DFT results

Calculations on a (11-20)-oriented corundum-type V2O3 surface [#167] (slab thickness = 4.8 Å) with DFT-HSE06 (remark: doubtful) yield a computed energy band gap of 0.21 eV. Measurements on bulk V2O3 (C2/c) find a band gap of 0.6 eV (at an unstated temperature).